First-principles data

r2SCAN gives GaSbNP (space group P3m1) an electronic DOS in a window of about ±0.2 eV centered on the Fermi energy of 0.303 states/eV per atom.
GAM predicts that tin indium oxide (Sn3InO) (space group Pm-3m) has a B_0 of 46 GPa.
HSE06+D3(BJ) gives Sn3S4Se2 (space group C2/m) a calculated E_g of 1.58 eV.
r2SCAN-L predicts that zirconium niobium gallium carbide (ZrNbGaC) (space group P-6m2) has an electronic DOS in a window of about ±0.2 eV centered on the Fermi energy of 0.347 states/eV per atom.
GW (G0W0 from HSE06) gives CsKH2S2 (space group Pm) a calculated E_g of 5.78 eV.
r2SCAN gives Sc4HfTiIr6 (space group C2/m) a lattice constant a of 8.817 Å, a unit-cell edge length b of 6.813 Å, a unit cell dimension c of 6.939 Å, a D_calc of 13.10 g/cm³, a mean nearest-neighbour distance of 2.741 Å and a conventional-cell β of 108.5 °.
HSE06 gives intermetallic HfZrPb (space group P4/nmm) (lattice fixed to that of HfZrSn) an electronic DOS in a window of about ±0.2 eV centered on the Fermi energy of 0.567 states/eV per atom.
rVV10 gives GaBr2I (space group C2/m) an isotropic aggregate V_S of 1.145 km s⁻¹ and a Debye temperature derived from elastic moduli of 118.3 K.
HSE06 gives GaAlB2N4 (space group Amm2) ((001) in-plane biaxial strain of -1.5%) a calculated E_g of 4.27 eV.
AK13 gives barium strontium vanadium oxide (Ba2SrV2O8) (space group R-3m) a hole effective mass m_h* harmonically averaged over directions of 3.272 m_e.
PBEsol predicts that Sc4InGaN6 (space group P2/m) (remark: doubtful) has an average high-frequency dielectric constant of 9.649, a mean κ_lat (T = 300 K) of 5.286 W/m-K, an average lattice thermal conductivity of the isotopically pure crystal at room temperature of 5.291 W/m-K and a n_avg (long-wavelength limit, mean over directions) of 3.106.
HSE06+D3(BJ) gives 1T-hafnium disulfide (applied [1-100]–[11-20] shear of +3%) a calculated E_g of 1.79 eV. When unstrained HfS2 (P-3m1) is measured, the band gap is 1.96 eV.
PBEsol predicts that BaCdOSe (space group P63mc) (+1.5% biaxial strain parallel to (0001), zero out-of-plane strain) has a lowest zone-centre optic mode frequency (negative when imaginary) of 36.89 cm^-1, an average high-frequency dielectric constant of 5.726, a n_avg (long-wavelength limit, mean over directions) of 2.393 and a birefringence Δn (n_e − n_o) of -0.305.
PET-MAD-S 1.6 (machine-learned potential) gives BN (boron nitride) (space group F-43m) (under uniaxial strain of +1% in the [001] direction) a ΔE vs. the undeformed cell of 1.225 meV per atom and a σ_uniaxial (tensile > 0) of 6.673 GPa.
HSE06 predicts that Be5STe4 (space group R3m) has a D_calc of 4.718 g/cm³, a mean nearest-neighbour distance of 2.330 Å, a lattice constant a of 3.886 Å, a unit cell dimension c of 47.44 Å and an avg. NN distance at the Be site (4 neighbors) of 2.379 Å.
HSE06+D3 predicts that Bi2STeF2 (space group P3m1) (remark: without LO-TO splitting) has a highest Γ-point phonon frequency of 269 cm^-1.
rVV10 gives SnS2 (tin disulfide) (space group Fd-3m) an E − E_1T of 6.64 meV per atom.
PET-OMat-S (machine-learned potential) predicts that intermetallic Ni5PdCu2 (space group I4/mmm) has a lowest zone-centre optic mode frequency (negative when imaginary) of 105.4 cm^-1.
HSE06 gives Rb2Cs2OBr2 (space group I4/mmm) (remark: doubtful: two programs disagree under PBEsol) a unit cell dimension c of 17.38 Å.
evGW0@r2SCAN gives AlSiCN (space group P3m1) a calculated E_g of 4.88 eV.
LDA gives V (vanadium) (space group Im-3m) a calculated E_g of 0.00 eV. When it is measured, the band gap is 0 eV (a metal, no gap).
TM predicts that lanthanum molybdenum oxide (La6MoO12) (space group R-3) ((10-10) in-plane biaxial strain of +0.75%) has a calculated E_g of 2.57 eV.
PBEsol predicts that BaCuAs2 (space group R-3m) has a bulk resistivity × MFP, c direction of 23.01 10⁻¹⁶ Ω m².
r2SCAN predicts that Mo2C (dimolybdenum carbide) (space group Pnnm) (lattice fixed to that of Nb2C) has a λ_e-ph of 1.000 and an electronic mean free path ℓ at room temperature of 2.196 nm. As measured, unstrained Mo2C (Pbcn) has an electron–phonon coupling constant of 0.51 (polycrystal, by McMillan's formula, inverted McMillan formula).